First-principles data

Ca4TeSF4 (C2/m)
functional: LDA
volume: 18 Å³/atom

Mg2Ge4Te2SSe3 (Cm)
functional: r2SCAN
volume: 24 Å³/atom

Cs2PbSb2 (Ibam)
functional: PET-OMAD-S (machine-learned potential)
volume: 47 Å³/atom

B2 PdCu (Pm-3m), -1% biaxial strain in the (111) plane
functional: MEAM (force field)
volume: 13 Å³/atom
experimental value: unstrained PdCu (Pm-3m): volume = 13.34 Å³/atom (diffraction)

PbHgBe2Te4 (P3m1)
functional: PET-MAD-S 1.6 (machine-learned potential)
volume: 30 Å³/atom

In4AlSb3P2 (Cm), +0.5% biaxial strain in the (001) plane
functional: PBEsol
volume: 30 Å³/atom

InGaBP3 (P3m1), +0.5% biaxial strain parallel to (0001)
functional: HSE06
volume: 19 Å³/atom

GeSi7 (Cm), -1.6% biaxial strain parallel to (001)
functional: Tersoff (force field)
volume: 20 Å³/atom

AgCuSb (F-43m)
functional: PBEsol
volume: 20 Å³/atom

Hg4STe3 (P3m1)
functional: r2SCAN
volume: 33 Å³/atom

CaZn4S5 (I-4m2)
functional: r2SCAN
volume: 21 Å³/atom

NaGeP (P63mc)
functional: HSE06
volume: 22 Å³/atom

LaZn3Si (Fmm2)
functional: SOGGA
volume: 18 Å³/atom

Na2ZnCl4 (Cmmm)
functional: WC
volume: 24 Å³/atom

stibnite Sb2S3 (Pnma)
functional: PET-MAD-S 1.6+D3(BJ) (machine-learned potential)
volume: 25 Å³/atom
experimental value: volume = 24.30 Å³/atom (diffraction)

TiNbGa2As2 (P4mm)
functional: TPSS
volume: 17 Å³/atom

Zr2RuIn (P4/mmm)
functional: TM
volume: 20 Å³/atom

GeSi3 (P-6m2), -2% biaxial strain in the (0001) plane
functional: r²SCAN-L
volume: 20 Å³/atom

LiCuGa2Se4 (I-42m)
functional: BEEF-vdW
volume: 23 Å³/atom

SrCaSb4 (P-1), +1% biaxial strain in the (001) plane
functional: HSE06
volume: 31 Å³/atom

Sc3PdO (I4/mcm)
functional: r2SCAN
volume: 16 Å³/atom

Y4AgIn (P4/mmm)
functional: MACE-MPA-0 (machine-learned potential)
volume: 28 Å³/atom

ZnHgTe2 (Pmn21), 1 GPa
functional: OFR2
volume: 30 Å³/atom

Ag2AuIn (F-43m)
functional: PET-MAD-S 1.6 (machine-learned potential)
volume: 18 Å³/atom